Within SOGGA, HfCrAl₆ in P4/mmm (spins 120° spiral) is found to have a calculated Eg of 0.00 eV.
SiS2-type BeCl₂ was studied in r2SCAN+D3(BJ), where its ρ equals 2.049 g/cm^3, its mean nearest-neighbour (NN) spacing equals 2.026 Å, its lattice parameter b equals 9.684 Å, its c lattice constant equals 5.201 Å and its Cl-site bond length averaged over the 2 nearest neighbours equals 2.026 Å. When it is measured, the density is 1.9 g/cm³ (orthorhombic, 298 K) and a = 5.285, b = 9.807, c = 5.227 Å (diffraction, on the paper's own axes).
CaCoF₅ in Immm was studied in PBEsol+DMFT, where its maximum dynamically screened moment of a d shell in the paramagnetic state equals 3.803 μ_B and its maximum instantaneous local moment of a d shell equals 3.826 μ_B.
Within r²SCAN, ZnAl₂SnO₆ in R3 (R3 order with 77% unlike pairs) is found to have a V/N of 9.9 Å³/atom.